1. C8H8N6NiS2 in P2_1/c: r2SCAN+rVV10 zz component of the Ni electric-field-gradient tensor in its principal axis system 8.17 ×10²¹ V/m², quadrupole asymmetry parameter for nickel 0.45, Ni quadrupolar coupling constant C_Q (absolute value) 32.0 MHz, highest Ni NQR frequency 16.5 MHz, zz component of the S electric-field-gradient tensor in its principal axis system 21.1 ×10²¹ V/m², quadrupole asymmetry parameter for sulfur 0.24
2. niobium nitride in I4_1md: hybrid DFT (HSE06) calculated band gap 0.84 eV; vs lab value: NbN (Fm-3m): band gap = 0 eV (a metal, no gap)
3. Cu2NiGeO4 in Fmm2: r2SCAN+U d ln M/d ln V -0.08, B 124 GPa
4. Y6AsP5 in C2/m: DFT (r2SCAN) stiffness coefficient c11 168 GPa, stiffness coefficient c12 42.6 GPa, stiffness coefficient c13 54.4 GPa, stiffness coefficient c22 168 GPa, stiffness coefficient c23 54.6 GPa, stiffness coefficient c33 155 GPa